Simulation summary

r²SCAN+rVV10 run on Cd2Ru(CN)6 (space group P-31m) finished: volume = 15 Å³ per atom
r2SCAN run on Zr3Ni3Sb4 (space group I-43d, No. 220), without spin polarization finished: volume = 19 Å³ per atom [measured: Zr3Ni3Sb4 (I-43d): volume 18.60 Å³/atom (295 K, diffraction)]
r2SCAN run on Ga2Al4O9 (space group P-3c1, No. 165) finished: volume = 9 Å³ per atom
r2SCAN run on BaPbCl4 (space group P4/mmm, No. 123) finished: volume = 31 Å³ per atom